{"formula": "CeRhAs", "sg": "Pnma", "xc": "SCAN", "Ce spin moment [μ_B]": 0.00}
{"formula": "cristobalite-like BPO4", "xc": "HSEsol", "theoretical energy band gap [eV]": 9.51}
{"formula": "MnBaO3", "sg": "P63mc", "xc": "revPBE+D3", "mean atomic volume [Å3/atom]": 13.6, "lab value": "MnBaO3 (P63/mmc): volume 13.03 Å³/atom (diffraction)"}
{"formula": "NaCl-type SrSe", "case": "on the r2SCAN+rVV10 structure", "xc": "r²SCAN+rVV10 with independent particles and G0W0's gap, at 589 nm", "n": 2.13, "n_max − n_min": 0.000, "lab value": "refractive index 2.22 (at 589 nm)"}
{"formula": "inverse spinel Fe2NiO4", "sg": "Imma", "xc": "vdW-DF2", "remark": "in the model cell's axes, which needn't be the real crystal's", "elastic stiffness constant C11 [GPa]": 242, "elastic stiffness constant C12 [GPa]": 97.8, "elastic stiffness constant C13 [GPa]": 116, "elastic stiffness constant C33 [GPa]": 223, "elastic stiffness constant C44 [GPa]": 67.7, "elastic stiffness constant C66 [GPa]": 49.0}
{"formula": "rutile FeF2", "sg": "P42/mnm", "xc": "RPBE", "Fe spin moment [μ_B]": 3.35, "lab value": "ordered moment 3.93 μB (rutile, single crystal, for Fe, high-energy nonresonant magnetic x-ray diffraction)"}
{"formula": "rock-salt SrO", "sg": "Fm-3m", "xc": "GGA-PBE", "remark": "of the electrons alone, at long wavelengths", "n": 1.95, "n_max − n_min": 0.000, "lab value": "refractive index 1.87 (rock-salt, at 589 nm)"}
{"formula": "NiLuC2", "sg": "Amm2", "xc": "HSE06+D3", "unit cell dimension a [angstrom]": 3.401, "lattice parameter b [angstrom]": 4.417, "c [angstrom]": 5.900, "lab value": "a = 3.45, b = 4.479, c = 5.986 Å (295 K, powder X-ray diffraction, on the paper's own axes)"}